Calculated properties

ZrNi2As2 [P-3m1]; GGA-PBEsol; V/N 15.7 Å³ per atom
Sr2PbSnO6 [P21/c]; HSE; V/N 13.9 Å³ per atom
BeAg2SnS4 [I-42m]; GGA-PBEsol; V/N 20.5 Å³ per atom
TaVMoRu [F-43m]; PET-OMat-S (machine-learned potential); V/N 15.2 Å³ per atom
SiC [I212121], +0.5% biaxial strain in the (001) plane; GGA-PBEsol; V/N 10.9 Å³ per atom [lab value: unstrained SiC (R3m): volume = 10.33 Å³/atom (diffraction)]
TaNbMo6 [P4/mmm], biaxially strained by +1% in the (100) plane; GGA-PBEsol; V/N 16.0 Å³ per atom
InB5P6 [R3]; HSE; V/N 13.5 Å³ per atom
TiSnS2Te2 [C2]; r²SCAN; V/N 36.1 Å³ per atom
face-centered cubic Pd; MACE-MPA-0 (machine-learned potential); V/N 15.5 Å³ per atom [lab value: volume = 14.75 Å³/atom (diffraction)]
HfS3 [P21/m]; PET-OMat-S+D3(BJ) (machine-learned potential); V/N 19.8 Å³ per atom
half-Heusler LiCaP; PET-OMAD-S (machine-learned potential); V/N 22.2 Å³ per atom
TbY2AuZn2 [P-3m1]; HSE; V/N 23.2 Å³ per atom
Ag2PbSiS2Se2 [Fmm2]; GGA-PBEsol; V/N 24.0 Å³ per atom
Sr2SSe [P4/mmm], biaxially strained by -1.5% in the (110) plane; PET-OMat-S+D3(BJ) (machine-learned potential); V/N 27.7 Å³ per atom
CsTlIn2Cl4 [P2/m]; vdW-DF2; V/N 38.0 Å³ per atom
YTiSb [P4/nmm]; r²SCAN; V/N 23.3 Å³ per atom